Computed values

compound	symmetry	system	method	remark	result	experiment
Pb₂UP₂O₁₀	C2/m, #12	-	HISS	doubtful: it relaxed to a cell whose proportions differ from the given one's by over 8%	calculated direct band gap 5.770 eV; hole effective mass (harmonic mean over directions) 2.445 m_e	-
K₂PbBr₆	I4/m, #87	-	hybrid DFT (HSE06)	-	calculated direct band gap 1.799 eV; median optical transition energy E_med 7.760 eV	-
ordered PdSe₀.₅S₁.₅	P2₁, #4	-2.4% biaxial strain parallel to (001)	M06-SX	-	calculated direct band gap 2.258 eV	-
C6H3I2NSe3	P-1	+3% uniaxial strain along [010]	HSE06+D3	-	calculated direct band gap 1.061 eV; E(ε) − E(0) -0.016 meV/atom; uniaxial stress (tension positive) 0.173 GPa	-
cubic BaZrO₃	Pm-3m, #221	-1% biaxial strain parallel to (110)	DFT (LDA)	-	calculated direct band gap 3.258 eV	unstrained BaZrO3 (cubic perovskite, Pm-3m): smallest direct gap = 4.86 eV (UV-visible transmittance)
Ba₃ZnSe₄	R-3c, #167	-	DD-PBE0	-	calculated direct band gap 2.806 eV	-
Na₂ZnGeTe₄	I-4, #82	in the Na₂ZnSnTe₄ lattice	vdW-DF-C09	-	calculated direct band gap 1.152 eV	-
Mg4Sn3Se5Te2	R3m	-	hybrid DFT (HSE06)	-	calculated direct band gap 0.957 eV	-
GeSb₆S₁₀	R-3m, #166	-	r²SCAN+rVV10	-	calculated direct band gap 0.552 eV	-
Cs2KSbF6	Fm-3m	-	PBEsol+D3(BJ)	-	calculated direct band gap 4.190 eV	-
Sr₄CuAuSb₂	P4/mmm, #123	in the Sr₄CuAuBi₂ lattice	mBJ	-	calculated direct band gap 0.517 eV	-
BiNbO₄	Cmc2₁, #36	-	DFT (LDA)	-	calculated direct band gap 2.762 eV	BiNbO4 (P-1): band gap = 3.36 eV (powder, diffuse reflectance)